Computed values

With r2SCAN+rVV10, we obtain for cesium copper iodide (Cs2CuI3) (Cmcm) a net spin moment of 0.00 μB/atom. Calculations on F6OPb4 (P42/nmc) with r2SCAN meta-GGA yield a net spin moment of 0.00 μB/atom. Calculations on Nb3Rh (Pm-3n) with r2SCAN+rVV10 yield a net spin moment of 0.00 μB/atom. With r2SCAN+rVV10, we obtain for alpha-ZrNCl (Pmmn) a net spin moment of 0.00 μB/atom. With r2SCAN meta-GGA, we obtain for P2O5 (Fdd2) a net spin moment of 0.00 μB/atom. With r2SCAN meta-GGA, we obtain for A-type Pr2O3 (P-3m1) (remark: 4f moments left out) a net spin moment of 0.00 μB/atom. Calculations on Ca2YNbO6 (R3) with r2SCAN meta-GGA yield a net spin moment of 0.00 μB/atom. With r2SCAN+rVV10, we obtain for iron oxyfluoride (FeOF) (Pmmn) a net spin moment of 0.00 μB/atom. Calculations on calcium zinc oxide (CaZnO2) (Pnma) with r2SCAN meta-GGA yield a net spin moment of 0.00 μB/atom. Calculations on magnesium zinc oxide (Mg5ZnO6) (P-3m1) with r2SCAN meta-GGA yield a net spin moment of 0.00 μB/atom. With r2SCAN+rVV10, we obtain for Cu2P2Cl (P21/c) a net spin moment of 0.00 μB/atom. With r2SCAN meta-GGA, we obtain for praseodymium aluminum germanide (PrAlGe) (I41md) (remark: 4f moments left out) a net spin moment of 0.00 μB/atom. As measured, it has a net moment of 0.767 μB/atom (along c, at a low temperature, from the magnetisation, on a single crystal). With r2SCAN meta-GGA, we obtain for Fe6P2Si (P-62m) a net spin moment of 1.37 μB/atom. With r2SCAN+rVV10, we obtain for NaCl-type thorium monosulfide a net spin moment of 0.00 μB/atom. With r2SCAN meta-GGA, we obtain for sodium iridium selenide (NaIrSe2) (R-3m) a net spin moment of 0.00 μB/atom. With DFT (PBE), we obtain for YNiSn (Pnma) a net spin moment of 0.00 μB/atom.